CaGdIrPt (Amm2, No. 38) | PBEsol+SOC | maximum site-projected spin moment: 6.751 Bohr magnetons | maximum absolute m_orb over all atomic sites: 0.051 Bohr magnetons
CoPdAu₂Sn₄ (C2/m, No. 12), biaxially strained by -2.4% in the (100) plane | r2SCAN | first-shell Au bond distance (max.): 2.882 Å | out-of-plane strain normal to (100): 2.347 %
Sc₃Zn₄Si₄ (Immm, No. 71), uniaxial strain ∥ [010]: -1.2% | r2SCAN | a-axis lattice constant: 3.993 Å | unit-cell parameter b: 6.469 Å | unit cell dimension c: 13.79 Å | ρ: 4.745 g/cc | average nearest-neighbor distance: 2.528 Å | shortest Zn nearest-neighbour distance: 2.382 Å
ordered GaAs₀.₄Sb₀.₆ (R3m, No. 160) | r2SCAN | a-axis lattice constant: 4.212 Å | unit cell dimension c: 51.59 Å | ρ: 5.429 g/cc | average nearest-neighbor distance: 2.534 Å | shortest Sb nearest-neighbour distance: 2.607 Å | first-shell Sb bond distance (max.): 2.659 Å
HfPdGa (P6̄2m, No. 189) | PBEsol | calculated band gap: 0.00 eV
In4AlN3Sb2 (Cm) | r2SCAN | E_f: -0.12 eV per atom
AuSn (Pm3̄m, No. 221) | r2SCAN | cell volume per atom: 21.8 Å³/atom [experimental value: AuSn (P63/mmc): volume 22.35 Å³/atom (diffraction)]
Rb₂MoBr₅I (I4mm, No. 107) | SevenNet-l3i5 (machine-learned potential) | c44: 4.85 GPa | polycrystalline Poisson's ratio ν (Hill average): 0.316 | longitudinal sound speed in the polycrystalline material: 1.883 km/s | S-wave velocity of the polycrystalline material: 0.977 km/s | Debye temperature Θ_D from the average sound velocity: 98.19 K
Ru₂NiCuAl₂ (P4mm, No. 99), uniaxial ε_[100] = +1%, ε_⊥ = 0 | r2SCAN | average nearest-neighbor distance: 2.535 Å | shortest Ni nearest-neighbour distance: 2.475 Å | first-shell Ni bond distance (max.): 2.988 Å
Hf₂NbSe₂Te₄ (P3m1, No. 156), biaxially strained by +4.5% in the (0001) plane | rev-vdW-DF2 | DOS within ~0.2 eV of E_F: 0.452 states/eV per atom | energy difference ΔE with respect to the unstrained lattice: 32.14 meV/atom | average in-plane stress (tensile positive): 3.989 GPa
Ge₃Si₂C (P3m1, No. 156) | r2SCAN | cell volume per atom: 18.2 Å³/atom
Cd₂SnGeAs₄ (I4̄2m, No. 121) | r2SCAN | a-axis lattice constant: 5.909 Å | unit cell dimension c: 12.30 Å | ρ: 5.534 g/cc | average nearest-neighbor distance: 2.532 Å | shortest As nearest-neighbour distance: 2.468 Å | first-shell As bond distance (max.): 2.663 Å
33R-SiC (R3m), +1.2% biaxial strain in the (10-10) plane | PBEsol | cell volume per atom: 10.6 Å³/atom [experimental value: unstrained SiC (P3m1): volume 10.34 Å³/atom (diffraction)]
MoBr₄ (C2/m, No. 12) | rVV10 | cell volume per atom: 27.6 Å³/atom
Mg2Ge2P3As (Pm), -1% uniaxial strain along [001] | r2SCAN0 | energy difference ΔE with respect to the unstrained lattice: 0.605 meV/atom | σ_uniaxial (tensile > 0): -0.872 GPa
VRuCoNi (Pmmm, No. 47) | PBEsol+SOC | magnetic moment per atom: 0.21 μB/atom
Ru₇Mo₃ (P6̄m2, No. 187) | SOGGA | DOS within ~0.2 eV of E_F: 0.932 states/eV per atom
CdTiO3 (Pna21), -2.25% biaxial strain in the (010) plane | LDA | calculated band gap: 2.14 eV [experimental value: unstrained CdTiO3 (phase not stated): band gap 2.8 eV]
TiV2CrC4 (R3m), on the lattice of ZrV2CrC4 | PBEsol | DOS within ~0.2 eV of E_F: 0.587 states/eV per atom | spin polarisation near the Fermi level: 16.89 % | maximum site-projected spin moment: 1.401 Bohr magnetons
ZrPt₂Se₆ (C2/m, No. 12) | rev-vdW-DF2 (remark: doubtful: the gap is so narrow that the bands may be inverted) | m_e*: 0.47 m_0
antiperovskite Sr₃GeO (Pnma, No. 62), at 2 gigapascals | PET-OMat-S+D3(BJ) (machine-learned potential) | cell volume per atom: 24.5 Å³/atom [experimental value: Sr3GeO (Pnma) at ambient pressure: volume 25.73 Å³/atom (diffraction)]
Pb₂SnSiP₄ (I4̄, No. 82) | HSE06 | calculated band gap: 0.42 eV
Ni₁₂AlSi₃ (P4/mmm, No. 123), uniaxial strain ∥ [001]: +4.5% | PBEsol | DOS within ~0.4 eV of E_F: 0.831 states/eV per atom | energy difference ΔE with respect to the unstrained lattice: 13.70 meV/atom | σ_uniaxial (tensile > 0): 9.752 GPa
Mg₄SSe₂Te (I4̄2m, No. 121) | PBEsol (remark: without LO-TO splitting) | highest phonon wavenumber at q = 0 (without LO–TO splitting): 324 cm-1
CdMgS2 (Cmc21) | HSE06 | calculated band gap: 2.23 eV
FeCoB₂ (Amm2, No. 38), biaxially strained by +2% in the (100) plane | PBEsol | cell volume per atom: 7.8 Å³/atom
Pd₆Cu₂B (Fm3̄m, No. 225) | MACE-MPA-0 (machine-learned potential) | bulk modulus B_0: 142 GPa
SrMg₂P₂O₈ (R3̄, No. 148) | HSE06 | E_f: -2.87 eV per atom
Ag3TiF7 (Cm) | B3LYP | calculated band gap: 3.19 eV
ordered PbGe₀.₇₅Sn₀.₂₅ (Cmm2, No. 35) | PBEsol | calculated band gap: 0.00 eV
TiMnIrPt (Pmmm, No. 47), constrained to the TiMnCoPt lattice | HSE06 | calculated band gap: 0.00 eV
Rb4KI5 (Immm) | PET-OMat-S+D3(BJ) (machine-learned potential) | bulk modulus B_0: 12 GPa